{"compound": "orthorhombic SrPd2Ge", "space_group": "#62", "method": "r2SCAN", "formation enthalpy [eV/atom]": -0.73}
{"compound": "monoclinic AgBi2F8", "space_group": "#12", "method": "r2SCAN", "Néel temperature [K]": 11, "mean-field transition temperature T_MF [K]": 15, "Curie-Weiss temperature θ_CW [K]": -13, "bandwidth of the spin-wave dispersion [meV]": 8.5, "max. magnon speed [km s⁻¹]": 5.4, "magnon velocity (minimum) [km s⁻¹]": 1.3}
{"compound": "cubic nickel orthotitanate (Ni2TiO4)", "space_group": "#227", "method": "r2SCAN+U", "hydrostatic pressure coefficient of the energy gap [meV/GPa]": -4.6, "calculated ∂E_g/∂(ln V) [eV]": 0.91, "calculated change in the smallest direct energy gap per unit volumetric strain [eV]": 0.42, "relative change in magnetic moment per unit volumetric strain, (dM/M)/(dV/V)": 0.00, "bulk modulus [GPa]": 196}
{"compound": "tetragonal Ba4Cd3Tl", "space_group": "#139", "method": "r2SCAN", "average net Bader charge per Ba atom [e]": 1.09, "average net Bader charge per Cd atom [e]": -1.02, "average net Bader charge per Tl atom [e]": -1.30}
{"compound": "NiRu2", "space_group": "Cmcm", "method": "r2SCAN", "interband part of Im ε(ω) at a photon energy of 3 eV": 28, "interband part of Im ε(ω) at a photon energy of 5 eV": 7.6}
{"compound": "tetragonal Ba2Zn3In4Al", "space_group": "#115", "method": "r2SCAN", "real part of the relative permittivity at 633 nm": -2.6, "imaginary relative permittivity (2nk) at 633 nm": 21}
{"compound": "monoclinic Ba8Sr2Ca", "space_group": "#12", "method": "r2SCAN", "calculated electronic band gap [eV]": 0.00}
{"compound": "rhombohedral SrHgGa2Cl8", "space_group": "#148", "method": "r2SCAN+rVV10", "Ga–Cl nearest-neighbor distance [Å]": 2.12, "Sr–Cl nearest-neighbor distance [Å]": 2.91, "Hg–Cl nearest-neighbor distance [Å]": 3.63}
{"compound": "monoclinic Y4Au5Zn3", "space_group": "#6", "method": "r2SCAN", "plasma energy ħω_p [eV]": 3.62, "root-mean-square Fermi velocity [×10⁵ m/s]": 4.31, "ρλ [×10⁻¹⁶ Ω m²]": 17.5, "plasma frequency along the direction where it is lowest [eV]": 3.01, "maximum Drude plasma frequency [eV]": 3.96, "best-axis ρλ [×10⁻¹⁶ Ω m²]": 14.7}
{"compound": "cubic Ba2BiFeO6", "space_group": "#225", "method": "r2SCAN+U", "Fe 3d orbital occupancy per atom": 5.6, "Fe 3d-band center vs. VBM (occupied states) [eV]": -6.01, "O 2p orbital occupancy per atom": 5.2, "O 2p-band center vs. VBM (occupied states) [eV]": -2.31}
{"compound": "tetragonal Na2TlPSe4", "space_group": "#114", "method": "r2SCAN+rVV10", "E_hull [meV/atom]": 0.0, "cohesive energy per atom [eV/atom]": 3.11, "ρ [g/cc]": 4.88, "DFT+SOC formation energy [eV/atom]": -0.724}
{"compound": "monoclinic CaSc2Te4", "space_group": "#10", "method": "r2SCAN+rVV10 shifted to the HSE06 gap", "principal refractive index at 589 nm (axis nearly normal to the ab plane)": 3.30, "refractive index n_b at 589 nm": 3.94, "refractive index at 589 nm for light polarized at 6° to a": 4.28}
{"compound": "Cs2SrU3Se8", "space_group": "R3m", "method": "r2SCAN+rVV10", "effective mass of electrons in the (001) plane [m₀]": 2.2}
{"compound": "orthorhombic Li6Au5Cd", "space_group": "#71", "method": "r2SCAN", "plasma energy ħω_p [eV]": 6.93, "root-mean-square Fermi velocity [×10⁵ m/s]": 10.5, "ρλ [×10⁻¹⁶ Ω m²]": 11.3, "plasma frequency along the direction where it is lowest [eV]": 6.32, "maximum Drude plasma frequency [eV]": 7.36, "best-axis ρλ [×10⁻¹⁶ Ω m²]": 10.3}
{"compound": "triclinic Cs2In2(Te4O10)(TeO3)2", "space_group": "#2", "method": "r2SCAN", "V/N [A^3/atom]": 18.4, "lab value": "volume = 17.95 Å³/atom (298 K, diffraction)"}
{"compound": "C26H32Cd2N6O12", "space_group": "P-1", "method": "r2SCAN+rVV10 shifted to the HSE06 gap", "refractive index at 589 nm for light polarized at 25° to a": 1.54, "n at 589 nm along the indicatrix axis 28° from the crystallographic c axis": 1.85, "refractive index at 589 nm in a direction 49° from the b axis": 1.87}